compound, symmetry, experiment, functional, formation energy per atom [eV atom⁻¹]
Eu3Cu2P2N, R-3m, -, DFT-r2SCAN, -1.0
Li3MnCu2, Pmmn, -, DFT-r2SCAN, 0.1
β-Si3N4, P63/m, "formation enthalpy = -828 kJ/mol (powder, 298.15 K, fluorine combustion calorimetry)", DFT-r2SCAN, -1.3
VSiB, Pmmm, -, DFT-r2SCAN, -0.6
KBS2O8, P1, -, DFT-r2SCAN, -1.8
CsFeTiO4, Ima2, -, DFT-r2SCAN, -2.5
BaSrBiScO6, F-43m, -, DFT-r2SCAN, -2.6
NpOsIr, Imma, -, DFT-PBE, -0.2
Cs3AuPb4, Pmmn, -, r2SCAN+rVV10, -0.4
TaIr2Ge2, Pnnm, -, DFT-r2SCAN, -0.5
ScPt4Cd, F-43m, -, DFT-r2SCAN, -0.7
Li4CuCl5, P2/m, -, DFT-r2SCAN, -1.8